{"compound": "fcc gold", "system": "neutral oxygen interstitial defect, 27-atom simulation cell", "method": "GGA-PBEsol", "remark": "doubtful", "D(E) averaged from about 0.4 eV below to about 0.4 eV above EF [states/eV per atom]": 0.358}
{"compound": "BaCdAsF(100) slab", "space_group": "P4/nmm, #129", "system": "film thickness 8.8 Å", "method": "rSCAN", "ionization energy [eV]": 3.66}
{"compound": "SnSi5C6", "space_group": "P3m1, #156", "method": "BLYP", "calculated maximum bandgap in the neighbourhood of the Fermi energy [eV]": 0.967, "calculated energy separation between the highest filled and lowest empty states [eV]": 0.967}
{"compound": "Li2CoAlO4", "space_group": "C2/m, #12", "method": "GGA-PBEsol", "remark": "doubtful", "total (electronic + ionic) dielectric constant": 13.1}
{"compound": "In2SbI", "system": "selenium substitutional on iodine in a sheet, 25% Se substitution", "method": "revTPSS", "remark": "doubtful: the moment doesn't fit the electron count, so bands are partly filled on this k-mesh", "total magnetic moment per cell [μ_B]": 0.556, "maximum local spin moment [μ_B]": 0.058}
{"compound": "In2AlGaO6", "space_group": "Cm, #8", "method": "SevenNet-0 (machine-learned potential)", "highest zone-center phonon frequency of the computed cell [cm⁻¹]": 689.1, "excess enthalpy over a mechanical mixture of Cm InGaO3 and Cm InAlO3 [meV/atom]": -4.752}
{"compound": "Zn2NCl", "space_group": "R3m, #160", "system": "two-dimensional structure, layer count 1", "method": "PBE+D3(BJ)", "remark": "doubtful", "EA [eV]": 3.57}
{"compound": "ordered Sn0.5Si0.5C", "space_group": "R3m, #160", "method": "PET-OMat-S (machine-learned potential)", "remark": "without LO-TO splitting", "maximum zone-center phonon frequency (no LO-TO splitting) [cm⁻¹]": 782}
{"compound": "TiCrC2(11-20) slab", "space_group": "R-3m, #166", "system": "film thickness 8.8 Å", "method": "r2SCAN meta-GGA", "mean nearest-neighbour distance [Å]": 1.987, "slab thickness between the outermost nuclei [Å]": 7.530, "minimum distance between any two atoms [Å]": 1.862}
{"compound": "ordered In0.5Al1.5O3", "space_group": "R3, #146", "method": "GGA-PBEsol", "average electron effective mass [m0]": 0.36}
{"compound": "cupric sulfate", "space_group": "Cmcm, #63", "experiment": "CuSO4 (Pnma): ordered moment = 1 μB (powder, for Cu, neutron diffraction)", "method": "GGA-PBEsol", "maximum local spin moment [μ_B]": 0.651}
{"compound": "Li2HfN2", "space_group": "P-3m1", "system": "(10-11) surface, 5.0 Å film", "method": "PBE0@PBE", "EA [eV]": 0.83}